First-principles data

* Ge2SSe3 (space group C2): DFT (r2SCAN) electron band mass 0.82 m_0
* MgGeO3 (space group I4/mcm): DFT (PBE) electron band mass 0.29 m_0
* Pb6SeS5 (space group C2/m): GLLB-SC (remark: doubtful) electron band mass 0.19 m_0
* Y2Al3BN6 (space group Cm): DFT (PBEsol) electron band mass 0.49 m_0
* NiSnTa2O8 (space group C2/m): DFT (PBE) (remark: doubtful) electron band mass 3.73 m_0
* Ba2BiTaO6 (space group R-3), -0.8% biaxial strain in the (0001) plane: DFT (r2SCAN) electron band mass 0.51 m_0
* WMoS4 (space group Pmma), on the lattice of WMoSe4: rev-vdW-DF2 electron band mass 0.52 m_0
* tausonite (SrTiO3), at 3 GPa: PW91 electron band mass 0.54 m_0; vs experiment: SrTiO3 (Pm-3m): electron mass = 1.5 mₑ (a cyclotron mass, at a low temperature, by quantum oscillations, on electron-doped single crystals)